Simulation summary

[DFT-r2SCAN] Ba₃Bi₄O₉ [R32, rhombohedral] (remark: without LO-TO splitting): highest phonon wavenumber at q = 0 (without LO–TO splitting) = 625 cm⁻¹
[PET-OMat-S (machine-learned potential)] Pd₃V₂ [I4/mmm, tetragonal] (remark: without LO-TO splitting): highest phonon wavenumber at q = 0 (without LO–TO splitting) = 265 cm⁻¹
[DFT-r2SCAN] Al₅C₃N [P6₃mc, hexagonal], (10-10) biaxial strain, ε = -1.5% (remark: without LO-TO splitting): highest phonon wavenumber at q = 0 (without LO–TO splitting) = 929 cm⁻¹; vs experiment: unstrained Al5C3N (P63mc): highest zone-centre phonon = 855 cm⁻¹ (powder, Raman backscattering)
[DFT (LDA)] AuIn₂Pd [P-3m1, trigonal], (0001) biaxial strain, ε = +1.5% (remark: without LO-TO splitting): highest phonon wavenumber at q = 0 (without LO–TO splitting) = 216 cm⁻¹
[DFT-PBEsol] LiTlS [P3m1] (remark: without LO-TO splitting): highest phonon wavenumber at q = 0 (without LO–TO splitting) = 376 cm⁻¹
[DFT-r2SCAN] Cd₅S₂Se₂Te [Imm2, orthorhombic] (remark: without LO-TO splitting): highest phonon wavenumber at q = 0 (without LO–TO splitting) = 267 cm⁻¹
[rVV10] NiSe₄Te [P-1, triclinic] (remark: without LO-TO splitting): highest phonon wavenumber at q = 0 (without LO–TO splitting) = 228 cm⁻¹
[DFT-HSE06] Ga₅Ti₂Zn [Cmmm, orthorhombic] (remark: without LO-TO splitting): highest phonon wavenumber at q = 0 (without LO–TO splitting) = 277 cm⁻¹
[DFT-PBEsol] AlMoV₄ [P4/mmm, tetragonal] (remark: without LO-TO splitting): highest phonon wavenumber at q = 0 (without LO–TO splitting) = 349 cm⁻¹
[DFT-r2SCAN] MgS₂Zn [I-42d, tetragonal], external pressure of 3 GPa (remark: without LO-TO splitting): highest phonon wavenumber at q = 0 (without LO–TO splitting) = 380 cm⁻¹
[MACE-MPA-0 (machine-learned potential)] La₂NaRbTe₄ [P2/m, monoclinic] (remark: without LO-TO splitting): highest phonon wavenumber at q = 0 (without LO–TO splitting) = 142 cm⁻¹
[DFT-HSE06] K2Na2MgZn3P4 [Fmm2] (remark: without LO-TO splitting): highest phonon wavenumber at q = 0 (without LO–TO splitting) = 339 cm⁻¹
[SevenNet-l3i5 (machine-learned potential)] β-BaO₈P₂Zr (remark: without LO-TO splitting): highest phonon wavenumber at q = 0 (without LO–TO splitting) = 1140 cm⁻¹
[DFT-PBEsol] Hg₂S₂Se₃Zn₃ [R3m, rhombohedral] (remark: without LO-TO splitting): highest phonon wavenumber at q = 0 (without LO–TO splitting) = 318 cm⁻¹
[DFT-PBEsol] YTiRh2 [P4/mmm] (remark: without LO-TO splitting): highest phonon wavenumber at q = 0 (without LO–TO splitting) = 277 cm⁻¹
[DFT-PBEsol] Cd₃S₃SeZn [R3m, rhombohedral] (remark: without LO-TO splitting): highest phonon wavenumber at q = 0 (without LO–TO splitting) = 287 cm⁻¹